DFT results

## MgBi2O6 in P42/mnm, no. 136
hybrid DFT (HSE06) results
theoretical smallest valence-to-conduction band gap at the same k-point: 1.042 eV
median of the optical transition energies: 7.134 eV
observed: band gap = 1.8 eV (approximate, n-type conducting)

## coesite (silica), biaxially strained by -1% in the (100) plane
DFT (r2SCAN) results
V/N: 11.3 Å³/atom
observed: unstrained SiO2 (C2/c): volume = 12.71 Å³/atom (diffraction)

## Ti2Se3Te in P3m1, no. 156
r²SCAN+rVV10 results
V/N: 23.9 Å³/atom

## vanadium digermanide in Fddd, no. 70
DFT (LDA) results
N(E) within ~0.4 eV of E_F: 0.548 states/eV per atom

## Eu3HgSTe3 in R3m, no. 160
DFT (PBEsol) results
E_f: -1.35 eV atom⁻¹

## IrGe in Pnma, no. 62
SOGGA results
N(E) within ~0.4 eV of E_F: 0.535 states/eV per atom

## C4H12Br4CuN2 in C2/c, no. 15, at p = 12 GPa
rVV10 results
theoretical band gap: 0.17 eV

## CdBe2HgTe4 in I-42m, no. 121
hybrid DFT (HSE06) results
E_f: -0.40 eV atom⁻¹

## K4Ca4AsP3 in I4mm, no. 107
hybrid DFT (HSE06) results
V/N: 32.0 Å³/atom

## ZrPt6Ag in P4/mmm, no. 123
MS-PBEl results
N(E) within ~0.2 eV of E_F: 0.828 states/eV per atom

## Re3Se4Te2 in P3m1, no. 156, at p = 3 GPa
rev-vdW-DF2 results
N(E) within ~0.2 eV of E_F: 0.893 states/eV per atom

## CaSmPd2As2 in P-3m1, no. 164
DFT (PBEsol) results
V/N: 20.8 Å³/atom

## Sr2BiTaO6 in Fm-3m
DFT (r2SCAN) results
remark: doubtful: the cell is unstable against strain in DFT
C11: 297.6 GPa
C12: 67.82 GPa
C44: -245.9 GPa

## Zr4FeN2 in Cmcm, no. 63, ferromagnetic order
hybrid DFT (HSE06) results
remark: doubtful: it includes the strain energy of another functional's geometry
E_f: -1.06 eV atom⁻¹

## Ge6SSe3Te2 in P3m1, no. 156, biaxially strained by +3% in the (0001) plane
hybrid DFT (HSE06) results
theoretical band gap: 0.88 eV

## Al3N2As in Cmc21, no. 36, +2.25% equibiaxial strain in (001), other strain components zero
DFT (PBEsol) results
directional harmonic mean hole mass ⟨1/m_h*⟩⁻¹: 0.970 m_e
elastic strain energy: 14.18 meV atom⁻¹
⟨σ_∥⟩ (tension positive): 7.209 GPa

## ZrPtSSe3 in Pm, no. 6
rVV10 results
E_f: -0.83 eV atom⁻¹

## Ti2NbCo3 in Amm2, no. 38, at p = 5 GPa
DFT (PBEsol) results
net magnetization: 0.40 μB per atom

## Ge6SnSSe6 in R3m, no. 160
DFT (PBEsol) results
remark: doubtful: it relaxed to a cell whose proportions differ from the given one's by over 8%
polycrystalline shear modulus in the Voigt-Reuss-Hill approximation: 29.57 GPa
Young's modulus (Voigt–Reuss–Hill average): 73.74 GPa
C11: 112.9 GPa
C12: 24.51 GPa
C13: 31.50 GPa
C33: 56.22 GPa

## Sc4FeCu3 in Pmmm, no. 47
MACE-MPA-0 (machine-learned potential) results
remark: without LO-TO splitting
highest-frequency Γ mode without LO–TO splitting: 207 cm^-1

## Zr2TiPd2Ni2As4 in Pm, no. 6, biaxially strained by -1.5% in the (001) plane
DFT (r2SCAN) results
elastic strain energy: 5.891 meV atom⁻¹
⟨σ_∥⟩ (tension positive): -3.768 GPa

## Na2Rb2TeSe in Imma, no. 74
MACE-MPA-0 (machine-learned potential) results
polycrystalline shear modulus in the Voigt-Reuss-Hill approximation: 7.89 GPa
Young's modulus (Voigt–Reuss–Hill average): 19.94 GPa
Poisson's ratio from the Hill-averaged bulk and shear moduli: 0.265
longitudinal sound speed in the polycrystalline material: 2.849 km/s
transverse wave speed c_T in a polycrystalline solid: 1.612 km/s
elastic-constant Debye temperature T_D: 157.9 K

## BaNiO2 in Cmcm, no. 63, biaxially strained by +1.6% in the (100) plane
DFT (r2SCAN) results
remark: doubtful: two programs disagree under PBEsol
elastic strain energy: 4.192 meV atom⁻¹

## Mo2RhCo in P4/mmm, no. 123
v2-sregTM results
N(E) within ~0.2 eV of E_F: 0.560 states/eV per atom
average electron speed at the Fermi level: 5.941 10⁵ m/s

## In2ZrC in P63/mmc, no. 194
r²SCAN+SOC results
N(E) within ~0.2 eV of E_F: 0.833 states/eV per atom

## SrMnGa3 in Pm-3m
DFT (PBEsol) results
V/N: 20.0 Å³/atom

## Hf4ZnGaN2 in P-6m2, no. 187
hybrid DFT (HSE06) results
N(E) within ~0.2 eV of E_F: 0.233 states/eV per atom

## In2Si5 in R-3m, no. 166
PET-OMat-S (machine-learned potential) results
V/N: 19.9 Å³/atom

## AlVNb2O8 in Cm, spins ferromagnetic
DFT (PBEsol) results
E_f: -2.77 eV atom⁻¹

## FePdS2 in P-6m2, no. 187, at p = 16 GPa
PBEsol+DMFT results
max. long-lived d moment (PM state): 0.426 μB
largest equal-time local magnetic moment of any d shell: 1.686 μB
QP mass enhancement: 1.419

## TiNbV2N4 in P4/mmm, no. 123
PET-OMat-S (machine-learned potential) results
remark: without LO-TO splitting
highest-frequency Γ mode without LO–TO splitting: 575 cm^-1

## PdCuAu6 in I4/mmm
MVS results
N(E) within ~0.2 eV of E_F: 0.298 states/eV per atom